## lithium niobate [Amm2, no. 38]
DFT (r2SCAN) results
volume: 12.0 Å³/atom
measured: LiNbO3 (R3c): volume 10.55 Å³/atom (diffraction)

## CoPd3Se8 [C2/m, no. 12]
r2SCAN+rVV10 results
volume: 19.4 Å³/atom

## La2Mg3Sn4 [Cmce, no. 64]
DFT (r2SCAN) results
volume: 26.6 Å³/atom

## CeNi9Si2 [I41/amd]
DFT (r2SCAN) results
volume: 12.0 Å³/atom